Computed values

With DFT (r2SCAN), we obtain for HfGe (space group #62) a formation energy of -0.7 eV per atom. Calculations on ZrSnF6 (space group #13) with DFT (r2SCAN) yield a formation energy of -3.4 eV per atom. Calculations on Ne63Tl (space group Fm-3m) with rev-vdW-DF2 yield a formation energy of 0.0 eV per atom. Calculations on Sr2CuTeO6 (strontium copper tellurate) (space group #87) with r²SCAN+U yield a formation energy of -2.1 eV per atom. With r²SCAN+rVV10, we obtain for K3TaTe2Se2 (space group #62) a formation energy of -1.1 eV per atom. Calculations on yavapaiite-type BaGe(PO4)2 (space group #12) with r²SCAN+rVV10 yield a formation energy of -2.6 eV per atom. Calculations on BaTbAgS3 (space group #12) with r²SCAN+rVV10 yield a formation energy of -1.9 eV per atom. Calculations on GaAlSb2 (space group P-4m2) with HSE06+D3 yield a formation energy of -0.2 eV per atom. Calculations on Sr3MnTi2O9 (space group #123) with DFT (r2SCAN) yield a formation energy of -3.2 eV per atom. Calculations on SrRh2Si2 (space group #139) with DFT (r2SCAN) yield a formation energy of -1.0 eV per atom. With DFT (r2SCAN), we obtain for NaIn7Nb8F48 (space group #148) a formation energy of -3.1 eV per atom. With DFT (r2SCAN), we obtain for Nb36MnSi23 (space group Pmm2) a formation energy of -0.7 eV per atom. With DFT (r2SCAN), we obtain for Sc8In7IrF48 (space group R-3) a formation energy of -3.4 eV per atom. With r²SCAN+rVV10, we obtain for RuIn31Sb32 (space group #215) a formation energy of -0.2 eV per atom. Calculations on Li2ZnSiO4 (space group Pc) with hybrid DFT (HSE06) yield a formation energy of -2.4 eV per atom. Calculations on BaZnOSe (space group #63) with DFT (r2SCAN) yield a formation energy of -2.0 eV per atom. With r²SCAN+U, we obtain for YCoW2O8 (space group #1) a formation energy of -2.4 eV per atom. With DFT (r2SCAN), we obtain for BaHfN2 (space group #129) a formation energy of -1.6 eV per atom. Calculations on zirconium thallium carbide MAX phase with DFT (r2SCAN) yield a formation energy of -0.8 eV per atom. With DFT (r2SCAN), we obtain for B2 ScAu a formation energy of -0.9 eV per atom. As measured, it has a formation enthalpy of -152 kJ/mol. With DFT (r2SCAN), we obtain for LiUO3 (space group R3c) a formation energy of -3.2 eV per atom. As measured, LiUO3 (R3c) has a formation enthalpy of -1522.3 kJ/mol (298.15 K, solution calorimetry). Calculations on CaCu2S2 (space group #164) with r²SCANh yield a formation energy of -1.2 eV per atom. With DFT (r2SCAN), we obtain for Tl2SnO3 (space group Pnma) a formation energy of -1.2 eV per atom. Calculations on Zn12ZrGe5O24 (space group #1) with r²SCANh yield a formation energy of -1.9 eV per atom. With DFT (PBEsol), we obtain for Zr2CN (space group #166) a formation energy of -1.5 eV per atom. With DFT (r2SCAN), we obtain for CuIn2PS2 (space group #119) a formation energy of -0.5 eV per atom. With DFT (r2SCAN), we obtain for TiCu3Al (space group #63) a formation energy of -0.3 eV per atom. Calculations on LiCu3Si (space group #63) with DFT (r2SCAN) yield a formation energy of -0.2 eV per atom. Calculations on ordered In0.25Al0.75As (space group #215) with DFT (r2SCAN) yield a formation energy of -0.6 eV per atom. With DFT-LDA, we obtain for Ti2MoIr (space group #225) a formation energy of -0.7 eV per atom. With HSEsol, we obtain for Cs12Pb11CuBr24Cl12 (space group P-1) a formation energy of -1.4 eV per atom. Calculations on NbCuAl (space group #38) with DFT (r2SCAN) yield a formation energy of -0.3 eV per atom.